Calculated properties

crystal	space group	case	method	remark	result	experiment
SnGeTe2	P4/mmm	+1% biaxial strain in the (001) plane	PBE	-	atomic volume 30.7 Å³/atom	-
layered hexagonal AlN	P63/mmc	-	r2SCAN	-	calculated smallest valence-to-conduction band gap at the same k-point 4.030 eV	AlN (F-43m): smallest direct gap 5.93 eV (film, spectroscopic ellipsometry)
La2YLuO6	Pm	-2.4% uniaxial strain along [010]	PBE	doubtful	mh* (harmonic average over directions) 2.381 mₑ	-
orthorhombic NTeZr2	Pmm2	-	SevenNet-l3i5 (machine-learned potential)	-	atomic volume 18.7 Å³/atom	-
HgZnBr4	-	sheet, on the lattice of HgZnCl4	HSE06	-	calculated VBM–CBM gap 3.00 eV	-
GeSSe	-	sheet	HSE06	-	calculated VBM–CBM gap 0.68 eV	-
TiNb5W2C4	Pm	+0.8% uniaxial strain along [001]	PBEsol	-	maximum first-shell Nb–neighbour separation r_max 2.220 Å; average lateral strain -0.223 %	-
hexagonal LiNaS2	P6_3/mmc	+1.6% uniaxial deformation along [1-100]	PET-OMAD-S (machine-learned potential)	-	atomic volume 19.2 Å³/atom	-
alpha-quartz O2Si	-	under biaxial strain of +1% in the (0001) plane	PBE	doubtful	mh* (harmonic average over directions) 3.402 mₑ	-
monoclinic IrPt3Si4	Pm	at the lattice parameters of IrNi3Si4	PBE	-	mean NN distance 2.354 Å; ⟨d⟩ from the Pt site to its 10 NNs 2.550 Å	-
MoS2Se2W	-	2D slab	PBE	-	E_f -0.74 eV atom⁻¹	-
hexagonal NbS2Te2Zr	P-6m2	-	LDA	-	density of states within about 0.2 eV of the Fermi energy 0.870 states/eV per atom	-
Cs2NaInCl6	Fm-3m	-	PET-OMat-S+D3(BJ) (machine-learned potential)	-	shear modulus (VRH average) 13.10 GPa; Young's modulus (Voigt–Reuss–Hill average) 32.79 GPa; second-order elastic constant C11 42.52 GPa; second-order elastic constant C12 11.72 GPa; second-order elastic constant C44 11.76 GPa; isotropic Poisson ratio (VRH) 0.251	-
perovskite MgGeO3	Pnma	-0.5% biaxial strain in the (001) plane	SevenNet-l3i5 (machine-learned potential)	-	atomic volume 9.5 Å³/atom	unstrained MgGeO3 (C2/c): volume 10.88 Å³/atom (293 K, diffraction)
cubic perovskite BaMoO3	-	-	PET-MAD-S 1.6 (machine-learned potential)	-	atomic volume 13.2 Å³/atom	-
orthorhombic In2O5Si	Pnma	-	LDA	doubtful: it includes the strain energy of another functional's geometry	E_f -2.33 eV atom⁻¹	-
antifluorite Mg2Pb	-	-	r2SCAN	-	longitudinal wave speed cL in a polycrystal 3.915 km/s; polycrystalline shear wave velocity 2.386 km/s; Debye temperature (elastic) 261.9 K	Debye temperature 244 K (300 K)
LiNbO3-type LiO3Ta	-	relaxed from the Cc phase	PBE0@PBE	-	calculated VBM–CBM gap 6.26 eV	band gap 4.53 eV (powder, diffuse reflectance)
monoclinic GePb3S4	Cm	at 3 GPa	rev-vdW-DF2	-	cell parameter a 5.801 Å; b lattice parameter 5.774 Å; c-axis lattice parameter 11.57 Å; calculated density 7.051 g/cc; mean NN distance 2.702 Å; avg. 1NN shell distance (S site) 2.821 Å	-
trigonal GaInPSb	P3m1	under biaxial strain of +0.5% in the (0001) plane	PBEsol	-	cell parameter a 4.246 Å; c-axis lattice parameter 6.944 Å; calculated density 5.166 g/cc; mean NN distance 2.487 Å; minimum first-shell distance around Ga 2.370 Å; maximum first-shell Ga–neighbour separation r_max 2.625 Å	-
monoclinic GeSi10Sn5	P2	under biaxial strain of +1% in the (100) plane	r2SCAN	-	cell parameter a 5.734 Å; b lattice parameter 11.73 Å; c-axis lattice parameter 5.872 Å; calculated density 3.980 g/cc; mean NN distance 2.470 Å; minimum first-shell distance around Sn 2.575 Å	-
Bi2WO6	Cmce	-	PBEsol	doubtful	mh* (harmonic average over directions) 1.887 mₑ	-
SiGe5N8	Pm	-	LDA	-	atomic volume 11.6 Å³/atom	-
tetragonal BaHf2O6Pb	P4/mmm	under biaxial strain of +0.75% in the (110) plane	PBEsol	-	strain energy 1.461 meV/atom; mean biaxial stress (tension positive) 2.447 GPa	-
Al3BSb2As2	Pmm2	-	SevenNet-l3i5 (machine-learned potential)	-	E_f -0.08 eV atom⁻¹	-
β-Mo2N	-	-	PBEsol	-	density of states within about 0.2 eV of the Fermi energy 0.676 states/eV per atom	-
trigonal CHf4NS2	P-3m1	-	PBE	-	atomic volume 14.7 Å³/atom	-
FeAu2Ni	P4/mmm	-	PBE	not the ground state	E_f 0.14 eV atom⁻¹	-
Ru2Co2Zn2SiGe	P-4m2	+2.25% shear strain between [100] and [001]	PET-OMat-S (machine-learned potential)	-	strain energy 1.577 meV/atom; τ_shear 1.761 GPa	-
monoclinic Mn2SeTe	P2/m	-3% uniaxial deformation along [001]	rSCAN	-	largest atomic spin magnetic moment 4.247 μB	-
monoclinic Ge4Si2Ti2W	C2	+2.4% uniaxial deformation along [010]	PBEsol	-	atomic volume 14.9 Å³/atom	-
monoclinic GaIn3Se3Te	Cm	-	optB86b-vdW	doubtful: the gap is so narrow that the bands may be inverted	mh* (harmonic average over directions) 0.085 mₑ	-